MgPd2 [Cmcm] was studied in r2SCAN+rVV10, where its volume equals 15 Å³ per atom.
D023 MnPd3 [I4/mmm] was studied in r²SCAN, where its volume equals 15 Å³ per atom. As measured, it has a volume of 14.83 Å³/atom (diffraction).
Within vdW-DF3-opt2, the barium zinc oxide BaZn$_{2}$O$_{3}$ [Immm] is found to have a volume of 13 Å³ per atom.
Within r2SCAN+rVV10, intermetallic Y$_{3}$Pt$_{2}$In$_{3}$ [P$\bar{6}$2m] is found to have a volume of 23 Å³ per atom.
intermetallic LiErSn [P6$_{3}$mc] was studied in r²SCAN, where its volume equals 22 Å³ per atom.
Ag4TeO5 [C2/c] was studied in r2SCAN+rVV10, where its volume equals 13 Å³ per atom.
the potassium nickel gallium fluoride KNiGaF$_{6}$ [P312] was studied in r2SCAN+U, where its volume equals 15 Å³ per atom.
Within r²SCAN, Hf2Zr2O [Cmce] is found to have a volume of 19 Å³ per atom.
Hf$_{4}$C$_{3}$O [Cmmm] was studied in r²SCAN, where its volume equals 12 Å³ per atom.
the magnesium tantalum nitride MgTaN$_{2}$ [I4$_{1}$/amd] was studied in r²SCAN, where its volume equals 10 Å³ per atom.
ZnSiAsP [I2$_{1}$2$_{1}$2$_{1}$] was studied in r²SCAN, where its volume equals 20 Å³ per atom.
the calcium niobium oxide CaNb$_{2}$O$_{4}$ [Pbcm] was studied in r2SCANh, where its volume equals 12 Å³ per atom. Measurements on CaNb2O4 (Pbcm) find a volume of 12.55 Å³/atom (diffraction).
the praseodymium nickel phosphide PrNiP [P6$_{3}$/mmc] was studied in r²SCAN, where its volume equals 19 Å³ per atom.
MgZnGe$_{2}$As$_{4}$ [I$\bar{4}$] was studied in r2SCAN+rVV10, where its volume equals 23 Å³ per atom.
Within r²SCAN, the cadmium zinc selenide Cd$_{2}$ZnSe$_{3}$ [Cmc2$_{1}$] is found to have a volume of 27 Å³ per atom.
Within r²SCAN, monoclinic W$_{18}$O$_{49}$ is found to have a volume of 13 Å³ per atom. In experiments on it, the volume is 13.13 Å³/atom (diffraction).
the tantalum arsenide TaAs [I4$_{1}$md] was studied in r²SCAN, where its volume equals 17 Å³ per atom.
Within r²SCAN, cubic Ag$_{2}$O is found to have a volume of 18 Å³ per atom. Experimentally, it has a volume of 17.50 Å³/atom (diffraction).
the lead zirconium titanium oxide Pb$_{2}$ZrTiO$_{6}$ [P4mm] was studied in r2SCAN+rVV10, where its volume equals 14 Å³ per atom.
hexagonal Laves phase WBe$_{2}$ was studied in r²SCAN, where its volume equals 10 Å³ per atom.
Within r²SCAN, ZrGe [Pnma] is found to have a volume of 19 Å³ per atom.
Within r²SCAN, delafossite CuAlO2 [R-3m] is found to have a volume of 10 Å³ per atom. In experiments on it, the volume is 10.04 Å³/atom (diffraction).
Within r2SCANh, W$_{2}$Sb$_{2}$O$_{9}$ [Pbcn] is found to have a volume of 14 Å³ per atom.
Within r²SCAN, Hf5Te4 [I4/m] is found to have a volume of 24 Å³ per atom.